CsSb4O6Br (space group P6/mmm) / r2SCAN+rVV10 / average volume per atom: 22.8 Å^3/atom
α-B₆O / DFT (r2SCAN) / average volume per atom: 7.3 Å^3/atom; vs lab value: volume = 7.34 Å³/atom (diffraction)